Computed values

crystal & space group & system & theory & remark & result & lab value \\
\hline
V$_2$WC & Cmcm, No. 63 & +3% uniaxial strain along [100] & r2SCAN & - & density of states within about 0.2 eV of the Fermi level 0.449 states/eV per atom; energy relative to the unstrained cell 10.61 meV/atom; uniaxial stress, positive in tension 10.05 GPa & - \\
Au2CuSn4 & R-3m & - & WC & doubtful: it includes the strain energy of another functional's geometry & formation energy -0.07 eV/atom & - \\
ordered Zn$_{0.25}$Cd$_{0.75}$S$_{0.25}$Te$_{0.75}$ & P3m1, No. 156 & - & PET-OMat-S (machine-learned potential) & - & bulk modulus 38 GPa & - \\
Cu$_4$Co$_3$Ti$_3$ & P3m1, No. 156 & - & r2SCAN & - & magnetic moment 0.54 μB/atom & - \\
BiAg$_6$SbS$_4$Se$_4$ & P1, No. 1 & - & LDA & - & density of states within about 0.4 eV of the Fermi level 0.369 states/eV per atom & - \\
face-centered cubic silver & - & -0.75% biaxial strain in the (111) plane & LAK & doubtful: the k-mesh, or the interpolation on it, may be too coarse & volume 19.1 Å³/atom & unstrained Ag (Fm-3m): volume = 17.05 Å³/atom (293 K, diffraction) \\
Co$_4$FeSi & C2/m, No. 12 & on the lattice of FeCo4Ga & PBEsol+DMFT & - & largest lasting moment of a d shell in the paramagnet 2.365 μB; largest instantaneous moment of a d shell 2.645 μB & - \\
AgRuF$_6$ & R$\bar{3}$, No. 148 & - & SCAN & doubtful: the run may have ended in a false, metastable or unconverged electronic or spin state & largest spin moment on one atom 0.370 μB & - \\
TiBaS$_4$ & C2/c, No. 15 & +2% biaxial strain in the (100) plane & MACE-MPA-0 (machine-learned potential) & - & energy relative to the unstrained cell 3.858 meV/atom; mean in-plane stress, positive in tension 1.080 GPa & - \\
ScHfZr6 & P-6m2 & - & PBEsol & - & volume 22.4 Å³/atom & - \\
AgTaO$_3$ (silver tantalate) & C2/m, No. 12 & - & PBE0 & - & calculated band gap 3.99 eV & - \\
HfNbTaTiC4 & P-1 & -2.4% biaxial strain in the (100) plane, other dimensions held & r2SCAN & - & density of states within about 0.4 eV of the Fermi level 0.264 states/eV per atom; energy relative to the unstrained cell 30.15 meV/atom; mean in-plane stress, positive in tension -18.90 GPa & - \\
C$_{10}$H$_{10}$I$_4$N$_2$Pt & C2/m, No. 12 & - & rVV10 & - & mean distance from the I site to its 5 nearest neighbours 3.022 Å & - \\
CrN$_2$ (chromium dinitride) & P$\bar{6}$m2, No. 187 & - & SCAN & - & calculated band gap 0.60 eV & - \\
Cu$_3$Co$_4$ & I4/mmm, No. 139 & on the lattice of Co4Pt3 & PBEsol+DMFT & - & largest lasting moment of a d shell in the paramagnet 1.483 μB; largest instantaneous moment of a d shell 1.829 μB; mass enhancement of the quasiparticles 6.154 & - \\
CoRh$_4$Si$_2$ & R$\bar{3}$m, No. 166 & spins parallel & r2SCAN & - & magnetic moment 0.42 μB/atom & - \\